DFT results

With diffusion Monte Carlo on cohesion (with LDA's fixed nodes, against r2SCAN), we obtain for monoclinic MgP<sub>4</sub> (No. 14) a correction by diffusion Monte Carlo to the cohesive energy of -0.06 eV per atom. Calculations on monoclinic Cu<sub>3</sub>F<sub>7</sub>Na (No. 15) with r2SCAN+U+rVV10 yield a bulk modulus of 78 GPa. Calculations on monoclinic CsH<sub>3</sub>Li<sub>2</sub>O<sub>3</sub> (No. 11) with hybrid DFT (HSE06) yield a computed least direct gap of 5.92 eV, a density of 3.11 g/cm³ and an energy above competing phases of -14 meV/atom. With r2SCAN+U+rVV10, we obtain for ScVO3 (Pnma) a volume of 10.2 Å³ per atom. Calculations on the (111) cubic MnRh<sub>3</sub> surface (No. 221) with DFT (r2SCAN) yield a work function of 4.80 eV. With the RPA on the spins' coupling (on r2SCAN+U's orbitals), we obtain for triclinic CuO<sub>6</sub>V<sub>2</sub> (No. 2) (remark: too small to rank the orders) a lead of parallel spins by the RPA of 0.0 meV per magnetic atom. With DFT (r2SCAN), we obtain for monoclinic BeN<sub>2</sub>Sr<sub>2</sub> (No. 12) a volume of 17.0 Å³ per atom. Calculations on monoclinic B<sub>2</sub>C<sub>3</sub>Th<sub>3</sub> (No. 10) with DFT (r2SCAN) yield a volume of 16.2 Å³ per atom. Experiment gives O2Si (P3221) a volume of 12.56 Å³/atom (298 K, diffraction). With r2SCAN+rVV10, we obtain for low quartz (O<sub>2</sub>Si) a volume of 12.3 Å³ per atom. With r2SCAN+U, we obtain for triclinic O<sub>31</sub>Sr<sub>16</sub>V<sub>8</sub> (No. 1) a density of 5.12 g/cm³. With DFT (r2SCAN), we obtain for Sc5Sb3S (P63/mcm) a bulk modulus of 85 GPa. Calculations on triclinic B<sub>4</sub>F<sub>2</sub>O<sub>6</sub>Sr (No. 2) with diffusion Monte Carlo on cohesion (with LDA's fixed nodes, against r2SCAN) yield a correction by diffusion Monte Carlo to the cohesive energy of -0.06 eV per atom. With DFT (r2SCAN), we obtain for rhombohedral CrS<sub>3</sub>V (No. 148) a formation energy of -1.10 eV per atom. Calculations on orthorhombic InLaO<sub>3</sub> (No. 62) with DFT (r2SCAN) yield a formation energy of -2.80 eV per atom. Calculations on monoclinic LuO<sub>6</sub>OsSr<sub>2</sub> (No. 14) with hybrid DFT (HSE06) yield a computed band gap of 2.13 eV. Calculations on the (411) tetragonal Ag<sub>9</sub>Al<sub>2</sub>Sr surface (No. 141) with DFT (r2SCAN) yield a surface energy of 0.97 J/m². Calculations on orthorhombic Cu<sub>2</sub>NiO<sub>3</sub> (No. 59) with r2SCAN+DMFT at 600 K, paramagnetic yield a largest instantaneous local moment along one axis by DMFT of 1.89 μB, a paramagnet's largest lasting local moment along one axis by DMFT of 1.86 μB and a paramagnet's gap by DMFT of 2.7 eV. With DFT (r2SCAN), we obtain for rutile-type O<sub>2</sub>Ru a shear modulus of 109 GPa and a Young's modulus of 288 GPa. Calculations on the (-211) triclinic HI<sub>3</sub> surface (No. 2) with r2SCAN+rVV10 yield a surface energy of 0.20 J/m². Calculations on HfVO4 (P2/c) with the RPA on the spins' coupling (on r2SCAN+U's orbitals) (remark: too small to rank the orders) yield a lead of parallel spins by the RPA of -1 meV per magnetic atom. With DFT-PBEsol, we obtain for tetragonal InPt<sub>5</sub>Si (No. 123) a density of 16.92 g/cm³, an energy above competing phases of 0 meV/atom and a states at Fermi level of 0.47 per eV per atom. With DFT (r2SCAN), we obtain for hexagonal AlAuTi (No. 194) a lead of the lowest order, collinear or not, over parallel spins of 13 meV per magnetic atom. With hybrid DFT (HSE06), we obtain for tetragonal GaInMgTe<sub>4</sub> (No. 82) a computed band gap of 2.14 eV. With r2SCAN+D4, we obtain for monoclinic C<sub>2</sub>H<sub>4</sub>O<sub>2</sub>SeS (No. 7) a shear modulus of 8 GPa and a Young's modulus of 20 GPa. Calculations on tetragonal GeIn<sub>2</sub>MgN<sub>4</sub> (No. 121) with DFT (r2SCAN) yield a density of 5.84 g/cm³, an energy above competing phases of 40 meV/atom and a cohesive energy of 4.07 eV/atom. Calculations on Ca4PdCu3 (Pmm2) with DFT (r2SCAN) yield a net magnetic moment of 0.00 μB per atom. With hybrid DFT (HSE06), we obtain for CaAlSiO4(OH) (P212121) a computed band gap of 7.35 eV. With r2SCAN+rVV10, we obtain for O3-NaO<sub>2</sub>Sc a net magnetic moment of 0.00 μB per atom. With r2SCAN+U, we obtain for monoclinic Co<sub>2</sub>O<sub>7</sub>V<sub>2</sub> (No. 14) a formation energy of -2.01 eV per atom. Calculations on the (110) monoclinic As<sub>2</sub>Ni surface (No. 15) (no spin) with DFT (r2SCAN) yield a surface energy of 0.92 J/m². With DFT-PBEsol, we obtain for the (001) surface of TiCr2Ni9 (P4/mmm) a surface energy of 2.75 J/m². Calculations on hexagonal CsMo<sub>3</sub>S<sub>3</sub> (No. 176) with DFT (r2SCAN) yield a volume of 24.3 Å³ per atom.